Calculated properties

Re$_{Cu}$ in L21 TiCu$_2$Al (1 out of 16) was studied in r²SCAN, where its lattice constant a equals 5.998 Å, its mean distance from the doped site to its 8 nearest neighbours equals 2.619 Å and its change in volume per atom equals 0.879 %.
Within r²SCAN, Ni$_{Fe}$ (site 2 of 4) in Y$_3$TiFe$_8$ (Cm) (1 out of 24) (remark: doubtful) is found to have a lattice constant a of 8.860 Å, a lattice constant b of 5.114 Å, a lattice constant c of 8.883 Å, a mean distance from the doped site to its 6 nearest neighbours of 2.616 Å and a change in volume per atom of -0.034 %.
Pb$_2$SSe (Pm) was studied in GGA-PBEsol, where its lattice constant a equals 6.020 Å, its lattice constant b equals 6.019 Å and its lattice constant c equals 9.473 Å.
Ta$_{Zr}$ (next to 4 Hf, 4 Zn and 4 Zr) in HfZr$_4$Zn$_3$ (P4/mmm) (1 out of 16) was studied in r²SCAN (remark: doubtful: the cell may not be fully relaxed), where its lattice constant a equals 3.202 Å, its lattice constant c equals 15.12 Å and its mean distance from the doped site to its 12 nearest neighbours equals 3.022 Å.
ZrPd$_{14}$Sn (P4/mmm) was studied in r²SCAN, where its lattice constant a equals 5.618 Å and its lattice constant c equals 7.847 Å.
Within r²SCAN, Fe$_{Os}$ in ThOs$_2$ (Fd-3m) (1 out of 16) is found to have a lattice constant a of 7.684 Å, a mean distance from the doped site to its 6 nearest neighbours of 2.656 Å and a change in volume per atom of -0.410 %.
Within r²SCAN, Co$_{Fe}$ in YFe$_2$O$_4$ (P2/m) (1 out of 8) is found to have a lattice constant a of 5.985 Å, a lattice constant b of 3.493 Å, a lattice constant c of 8.538 Å, a mean distance from the doped site to its 5 nearest neighbours of 2.057 Å and a change in volume per atom of -0.058 %.
Within r²SCAN, Sc$_3$Ga$_3$Al$_2$N$_8$ (Cmm2) is found to have a lattice constant a of 6.506 Å, a lattice constant b of 6.520 Å and a lattice constant c of 9.212 Å.
Within r²SCAN, Ge$_{Si}$ (5-fold site) in La$_2$Pt$_4$SnSi$_3$ (C222) (1 out of 9) is found to have a lattice constant a of 6.255 Å, a lattice constant b of 6.194 Å, a lattice constant c of 10.07 Å, a mean distance from the doped site to its 5 nearest neighbours of 2.617 Å and a change in volume per atom of 0.776 %.
CdO (Fm-3m) was studied in r²SCAN, where its lattice constant a equals 4.724 Å. Measurements on it find a = 4.695 Å (rock salt, X-ray diffraction).
V$_3$O$_7$ (Pmmn) was studied in rVV10, where its lattice constant a equals 5.425 Å, its lattice constant b equals 10.54 Å and its lattice constant c equals 4.382 Å.
Within r²SCAN, W$_{Ta}$ (3-fold site) in Ta$_4$AlC$_3$ (P6$_3$/mmc) (with 12.5% tungsten) is found to have a lattice constant a of 3.122 Å, a lattice constant c of 24.02 Å, a mean distance from the doped site to its 3 nearest neighbours of 2.098 Å and a change in volume per atom of -0.809 %.